We ran PBEsol on a neutral Zn-on-V antisite in VZn3 [Pm-3m] (32-atom cell) and found that its average outward relaxation of the first-neighbor shell around the defect is 0.017 angstrom and its maximum atomic displacement in the host lattice is 0.017 angstrom.
We ran r2SCAN on S-site Se in tetragonal ZrSiS (zirconium silicon sulfide) [#129] (1 of 8 replaced) and found that its energy of substitution is 0.6 eV.
When Sb-site Se in GaSb (gallium(III) antimonide) (1 of 16 replaced) is calculated with PET-OMAD-S (machine-learned potential), the energy of substitution is -0.5 eV.
When cubic Ba2TiSnO6 [#225] is calculated with CHGNet 0.3.0 (machine-learned potential), the cell volume per atom is 14 Å^3/atom.
When a sheet of ZrPtP2F2 [Pm] (2 layers) is calculated with r2SCAN (remark: doubtful), the work function Φ is 4.8 eV.
When a neutral As-on-Al antisite in In2AlPAs2 [Cm] (30-atom cell, from the pure elements) is calculated with MACE-MPA-0 (machine-learned potential), the defect formation energy is 1.9 eV.
We ran PBE+D3(BJ) on a neutral Mo monovacancy (next to 3 S and 3 Se) in orthorhombic Mo2S3Se [#31] (pure-element reservoirs, 24-atom supercell) and found that its defect formation energy is 5.8 eV.
We ran revPBE on a (110) slab of CsCl-type HfRu (9.1 Å thin film) and found that its mean density of states in a window of roughly ±0.2 eV centred on EF is 0.601 states/eV per atom.
We ran PBEsol on a (11-20) slab of rhombohedral SnGeSb2 [#160] (7.3 Å thin film) and found that its work function Φ is 4.6 eV.
Experimentally, BN (F-43m) has a shear modulus of 405 GPa (cubic (c-BN)), a Young's modulus of 909 GPa (cubic (c-BN)), a C11 of 820 GPa, a C12 of 190 GPa (cubic (c-BN)) and a C44 of 480 GPa (cubic). When c-boron nitride is calculated with PBEsol, the G_VRH is 388.5 GPa, the Young's modulus (Voigt–Reuss–Hill average) is 873.3 GPa, the C11 is 792.7 GPa, the C12 is 184.2 GPa and the C44 is 457.5 GPa.
We ran HSE06@PBE on the (11-20) surface of CdZnS2 [P3m1] (5.9 Å film) and found that its calculated Eg (direct) is 3.271 eV.
When rhombohedral CdSiCTe [#160] is calculated with r2SCAN, the cell volume per atom is 23 Å^3/atom.